Calculated properties

compound	space group	case	theory	average volume per atom [Å3/atom]	experimental value
As2In3S	P-3m1	-	r2SCAN meta-GGA	22.6	-
InAlPAs	Pmm2	-	DFT-LDA	23.4	-
ordered ZnS0.5Se0.5	R3m	-	PBEsol+U	20.3	-
PbPt3Sn2	R32	-	DFT (PBEsol)	20.6	-
Hf3P4ScTi4	I4mm	-	r2SCAN+SOC	16.1	-
AlN3SiZn	P21	-	r2SCAN meta-GGA	10.3	-
AuN2Te	P-1	-	optB88-vdW	26.7	-
HfNbSi2CGe3	Cm	-	HSE06 hybrid DFT	16.9	-
Co2Fe3Pt	Cmmm	-	DFT (PBEsol)	11.7	-
Zn3S2Se	I-4m2	-1.5% biaxial strain in the (100) plane	r2SCAN meta-GGA	20.2	-
Mg2O7V2	C2/m	-1.5% (100) biaxial strain	DFT-LDA	11.6	unstrained Mg2O7V2 (P-1): volume = 12.13 Å³/atom (diffraction)
AlC3Ge2NSn	Pm	-	HISS	12.4	-